DFT results

InNb3 in Pm-3n, cubic, +0.75% uniaxial strain parallel to [110] by PET-OMat-S (machine-learned potential) -> atomic volume 19 A^3/atom [measured: unstrained InNb3 (Pm-3n): volume = 18.64 Å³/atom (diffraction)]
Ca2SrTe3 in C2/c, monoclinic by DFT-HSE06 -> atomic volume 34 A^3/atom
TeAs2 in P-3m1, trigonal, +0.75% uniaxial strain parallel to [1-100] by rev-vdW-DF2 -> atomic volume 25 A^3/atom
Pt7Nb6 in R-3m, rhombohedral by PET-OMat-S (machine-learned potential) -> atomic volume 17 A^3/atom
Li2Ge2Te3 in C2/m by DFT-r2SCAN -> atomic volume 29 A^3/atom
C18H12N2S2 in C2, monoclinic by r²SCAN+D3(BJ) -> atomic volume 11 A^3/atom [measured: volume = 11.02 Å³/atom (100 K, diffraction)]
Bi2SbTe3 in P-3m1 by rev-vdW-DF2 -> atomic volume 34 A^3/atom
SnTe2 in Pa-3, cubic by AM05 -> atomic volume 35 A^3/atom
AuLiH2S2 in Pm, monoclinic by DFT-r2SCAN -> atomic volume 16 A^3/atom
Pb2SeTe in R-3m, rhombohedral by DFT-HSE06 -> atomic volume 32 A^3/atom
A15 Mo3Ge, under an applied pressure of 4.5 GPa by DFT-r2SCAN -> atomic volume 15 A^3/atom
CdHgZn2Te4 in Pm, -2.4% biaxial strain in the (001) plane by DFT-r2SCAN -> atomic volume 31 A^3/atom
Ti3Hf2CN4 in I4mm, tetragonal by CHGNet 0.3.0 (machine-learned potential) -> atomic volume 11 A^3/atom
Ni2PtAl5 in Imm2 by DFT-PBEsol -> atomic volume 13 A^3/atom
Ga4Ti2Hf in Immm, orthorhombic, under an applied pressure of 4 GPa by DFT-HSE06 -> atomic volume 16 A^3/atom
wurtzite ZnS in P63mc, started as wurtzite by DFT-PBEsol -> atomic volume 19 A^3/atom [measured: volume = 19.81 Å³/atom (diffraction)]
MoNb3Hf2N6 in Amm2, orthorhombic, biaxially strained by -2% in the (001) plane by DFT-HSE06 -> atomic volume 10 A^3/atom
HgSnSTe in R3m by SevenNet-l3i5 (machine-learned potential) -> atomic volume 27 A^3/atom
CAl4Cl6O in R3m, rhombohedral by r²SCAN+D3(BJ) -> atomic volume 26 A^3/atom
NbU2 in I4/mmm, tetragonal by DFT-HSE06 -> atomic volume 19 A^3/atom
CuAu-type InCuS2 by DFT-r2SCAN -> atomic volume 21 A^3/atom [measured: InCuS2 (I-42d): volume = 21.22 Å³/atom (diffraction)]
PdK2S2 in Immm, orthorhombic by DFT (LDA) -> atomic volume 22 A^3/atom
Gd2BiO2 in I4/mmm by HSE12s -> atomic volume 21 A^3/atom
FeRuP4 in P2/m, monoclinic by DFT-r2SCAN -> atomic volume 14 A^3/atom